Simulation summary

PBEsol run on AgZn₂InSe₄ (I-42m), temperature: 300 finished: largest principal value of the PBEsol BTE lattice thermal conductivity tensor at 300 K = 3.06 W m⁻¹ K⁻¹, average κL at 300 K without isotope scattering (PBEsol, phonon BTE) = 3.04 W m⁻¹ K⁻¹, proportion of heat-carrying phonon scattering caused by 4-phonon interactions at 300 K (Peierls-Boltzmann equation, DFT-PBEsol) = 23.6 %, thermal-conductivity-weighted median phonon mean free path Λ50 at 300 K (Boltzmann transport, PBEsol) = 83.3 nm, phonon thermal conductivity in the a direction at 300 K from the BTE with PBEsol force constants = 3.06 W m⁻¹ K⁻¹, κph,b (300 K, PBEsol BTE) = 3.06 W m⁻¹ K⁻¹
HSE06 run on Sn₂MoO₆ (P2₁/c) finished: calculated Eg (direct) = 1.88 eV, density ρ = 6.70 g/cm³
r2SCAN run on Ga₂SiTe (I-42d) finished: lattice thermal conductivity along the a axis at 300 K from the Boltzmann transport equation with r2SCAN = 12.24 W m⁻¹ K⁻¹, lattice thermal conductivity along the b axis at 300 K (BTE, r2SCAN) = 12.24 W m⁻¹ K⁻¹, c-axis phonon thermal conductivity κph at T = 300 K (Boltzmann transport equation, r²SCAN meta-GGA) = 10.89 W m⁻¹ K⁻¹, Λ at κ_cum/κL = 0.5 (r2SCAN phonon BTE, 300 K) = 155.2 nm, mean κ_lat at 300 K with no phonon–isotope scattering (r2SCAN phonon BTE) = 12.17 W m⁻¹ K⁻¹, four-phonon (4ph) share of scattering among the phonons responsible for heat transport at 300 K from the Peierls–Boltzmann equation in r2SCAN = 10.0 %
anisotropic Eliashberg theory in r2SCAN run on Sc3AsTe2 (C2/c) finished: superconducting transition temperature from anisotropic Eliashberg theory with the r2SCAN functional = 0.0 K
r2SCAN+U run on Ca₂Cu(PO₄)₂ (P-1) finished: bulk modulus = 75 GPa
r2SCAN run on Pd₅InAl₂ (I4/mmm), (116)-oriented surface finished: surface energy σ = 1.43 J m⁻²
r2SCAN run on Hf₆O (R-3), (2-1-13)-oriented surface finished: work function Φ = 3.98 eV
Boltzmann equation in the hybrid HSE06 run on Cd₂Si₂As₃P (C2) finished: coherence fraction κC/κL at 300 K (HSE06, BTE) = 0.64 %, ratio of maximum to minimum directional lattice thermal conductivity at 300 K from the Boltzmann transport equation with HSE06 = 1.18, HSE06-BTE phonon thermal conductivity at 300 K, minimised over all directions = 8.46 W m⁻¹ K⁻¹, mean relative phonon linewidth at 300 K (BTE, HSE06) = 0.92 %, average lattice thermal conductivity at 300 K (HSE06) = 9.19 W m⁻¹ K⁻¹
r2SCAN run on Ba₂Ta₅O₉ (P4/mmm), (100)-oriented surface finished: surface energy σ = 1.43 J m⁻²
r2SCAN+rVV10 run on Y₂Zn₂Te (P-6m2) finished: density ρ = 6.02 g/cm³, decomposition energy (negative if stable) = 2 meV atom⁻¹, cohesive energy (E_coh) = 3.82 eV/atom, electronic DOS g(EF) = 0.58 per eV per atom
r2SCAN run on Ca2Rh3Al (R-3m) finished: calculated bandgap = 0.00 eV
HSE06 run on SnGeO₄ (Cmmm) finished: calculated Eg (direct) = 2.93 eV, calculated Eg^SOC = 2.93 eV
PBEsol run on chalcopyrite lithium gallium selenide, carriers: holes, per-atom: 0.1 finished: superconducting transition temperature at a doping of 0.1 holes per atom = 4.1 K, critical temperature for superconductivity in anisotropic theory under p-type doping of 0.1 holes per atom = 4.5 K, electron-phonon coupling constant λ at a doping of 0.1 holes per atom = 0.94, logarithmic average phonon frequency ω_log at 0.1 holes per atom = 5.9 meV
r2SCAN, from the Fermi surface run on VCo₂Ni (R-3m) finished: average unscreened plasma frequency = 2.64 eV
r2SCAN+rVV10 run on SrTe₃O₈ (P4₂/m) finished: calculated bandgap = 3.03 eV
r2SCAN+rVV10 run on NbPd₂Te₃ (P2₁/m) finished: spin polarization P of the electric current (P < 0 for minority spin) = 0.00 %, root mean square Fermi velocity = 3.11 10⁵ m/s, smallest unscreened plasma frequency for any polarisation direction = 1.12 eV, ρλ = 33.8 10⁻¹⁶ Ω m², best-axis resistivity scaling figure of merit ρ0 × λ = 18.1 10⁻¹⁶ Ω m², ρλ figure of merit along the least favorable axis = 116.2 10⁻¹⁶ Ω m²
r2SCAN+rVV10 run on Ti₂VTe₄ (C2/m) finished: total magnetic moment per atom = 0.14 μB/atom
r2SCAN run on AgCr₂Te₄ (Fd-3m) finished: V/N = 27.1 Å³ per atom; vs experimental value: volume = 26.25 Å³/atom (diffraction)
r2SCAN+rVV10 run on chalcopyrite cadmium tin phosphide finished: V/N = 25.2 Å³ per atom
r2SCAN run on InMoO₃ (P-1) finished: density ρ = 6.87 g/cm³, decomposition energy (negative if stable) = 223 meV atom⁻¹, cohesive energy (E_coh) = 4.97 eV/atom
r2SCAN run on Y₃ThBi₄ (Cmmm) finished: calculated bandgap = 0.00 eV
PBEsol run on SrCu₂As₂ (I4/mmm) finished: total magnetic moment per atom = 0.00 μB/atom
r2SCAN run on Pd₅Ag₄ (I4/mmm) finished: total magnetic moment per atom = 0.00 μB/atom
r2SCAN run on Bi₂TeO₆ (Cmce) finished: total magnetic moment per atom = 0.00 μB/atom
HSE06 run on Ge₃P₄ (I-42m) finished: calculated bandgap = 0.56 eV
Boltzmann equation in r2SCAN run on Cd₂FeSbO₆ (R3) (remark: without scattering by spins) finished: max-to-min anisotropy ratio of the phonon thermal conductivity at 300 K from r²SCAN BTE calculations = 1.15, r2SCAN phonon thermal conductivity κph in the direction of poorest heat conduction at 300 K = 5.35 W m⁻¹ K⁻¹, directionally averaged lattice thermal conductivity κL at 300 K from the r2SCAN phonon BTE = 5.90 W m⁻¹ K⁻¹
DD-r2SCANH with spin-orbit coupling run on Cd3BeS4 (I-42m) finished: calculated bandgap = 3.21 eV
the bands' velocities (r2SCAN, with PBEsol's spin-orbit correction) run on AcPd₂Bi₂ (P2₁/m) finished: r2SCAN plasma frequency = 2.95 eV
a fit to the RPA's screening (on r2SCAN's bands) run on rutile titanium dioxide finished: range-separation parameter μ = 1.44 Å⁻¹
r2SCAN+rVV10 run on Cs₂WSe₄ (Pnma) finished: V/N = 36.1 Å³ per atom
Meep, on r2SCAN run on RhGa₂ (Fm-3m) finished: WGP ER (λ = 193 nm) = 23.0 dB, wire grid polarizer transmission (193 nm) = 28 %
the Boltzmann equation for a metal (r2SCAN, scaled by Ziman's formula, with PBEsol's spin-orbit correction) run on platinum sesquisulfide (R-3m) finished: phonon-limited resistivity at 77 K from the Ziman formula (r2SCAN, including any spin-orbit correction) = 11.25 micro-ohm cm